Computed values

| Crystal | Space group | Case | Functional | Result | lab value |
|---|---|---|---|---|---|
| Li2N2Zr | P-3m1, no. 164 | - | PBEsol | lattice parameter a 3.260 Å; c lattice constant 5.423 Å; crystallographic density Dx 4.428 g/cm3; mean nearest-neighbour distance 2.106 Å; closest atom–atom distance 2.073 Å | a = 3.285, c = 5.461 Å (powder diffraction) |
| hcp Pt | P63/mmc, no. 194 | - | PBEsol | lattice parameter a 2.725 Å; c lattice constant 4.704 Å | - |
| GeSSeSn | Pmn21, no. 31 | Sb substituting for S, 12.5% Sb | rev-vdW-DF2 | lattice parameter a 3.949 Å; lattice parameter b 11.19 Å; c lattice constant 4.428 Å; average distance from the dopant site to its 3 nearest neighbors 2.939 Å; relative change in volume per atom 1.655 % | - |
| TaTiW2 | Pmmm, no. 47 | Hf substituting for Ta, 1 in 8 | PBEsol | lattice parameter a 3.173 Å; lattice parameter b 4.488 Å; c lattice constant 4.533 Å; average distance from the dopant site to its 8 nearest neighbors 2.788 Å; relative change in volume per atom 0.491 % | - |
| O3TiV | R-3, no. 148 | - | PBE | lattice parameter a 5.057 Å; c lattice constant 14.07 Å | - |
| AlBN2 | P-4m2 | - | PBE | lattice parameter a 2.813 Å; c lattice constant 4.142 Å | - |
| La3LuO6 | Cm, no. 8 | - | r2SCAN | lattice parameter a 13.65 Å; lattice parameter b 3.907 Å; c lattice constant 6.595 Å; crystallographic density Dx 7.333 g/cm3; mean nearest-neighbour distance 2.305 Å; lattice parameter β (conventional cell) 117.7 degrees | - |
| matlockite (PbFCl) | P4/nmm | S substituting for Cl, 1 in 8 | r2SCAN | lattice parameter a 4.108 Å; c lattice constant 7.270 Å; average distance from the dopant site to its 13 nearest neighbors 3.305 Å; relative change in volume per atom 0.377 % | - |